Computed values

Compound; Symmetry; Case; measured; Method; Average volume per atom [Å3/atom]
In4 Mo1; Im-3m, #229; -; -; hybrid DFT (HSE06); 25.6
Ga2AlInAs3Sb; Cm; -1% biaxial strain in the (100) plane; -; DFT (r2SCAN); 25.2
Co1 Ta2; I4/mcm, #140; -; volume = 15.49 Å³/atom (diffraction); DFT-PBEsol; 15.1
Mo3 S1 Se7 W1; P3m1, #156; under 1.5 GPa; -; r2SCAN+D3(BJ); 19.5
As4 S1 Sc4 Zn1; R3m, #160; -; -; DFT (LDA); 25.2
Au2 Ca1 Ga2 Sc1; P-3m1, #164; under 4 GPa; -; hybrid DFT (HSE06); 19.4
C1 Nb1 Ti1; Pmmn, #59; -; -; PET-MAD-S 1.6 (machine-learned potential); 13.5
2H-AlP; -; -1.6% biaxial strain parallel to (0001); -; GFN1-xTB (tight binding); 21.0